Calculated properties

Task: estimate the B3LYP result for YbTe (space group Fm-3m).
Answer: computed VBM–CBM gap 2.0 eV
Experimentally, YbTe (Fm-3m) has a band gap of 1.8 eV (from the 4f states to the 5d bands, at an unstated temperature).

Q: What does r2SCAN give for trirutile cobalt antimonate?
A: The formation enthalpy is -1.5 eV per atom.

Task: estimate the optB86b-vdW result for tetragonal zirconium trialuminide.
Answer: atomic volume 17 Å3/atom
In experiments on it, the volume is 17.34 Å³/atom (diffraction).

Task: estimate the G₀W₀@PBE result for orthorhombic barium bromide (at the r2SCAN+rVV10 geometry).
Answer: computed min. direct gap 6.54 eV

Task: estimate the r2SCAN result for gadolinium nitride (space group No. 225).
Answer: atomic volume 15 Å3/atom
Measurements on it find a volume of 15.62 Å³/atom (diffraction).

Task: estimate the PBE0 result for rock salt europium telluride.
Answer: atomic volume 36 Å3/atom
In experiments on it, the volume is 35.68 Å³/atom (diffraction).

Q: What does r2SCAN give for fcc Ca (space group Fm-3m)?
A: The elastic constant C33 is 22.6 GPa, the elastic constant C44 is 16.5 GPa and the elastic constant C66 is 16.5 GPa.
Experiment gives Ca (Fm-3m) a C44 of 14 GPa (single crystal).

Task: estimate the vdW-DF2 result for strontium tetraborate (space group No. 31).
Answer: computed min. direct gap 7.43 eV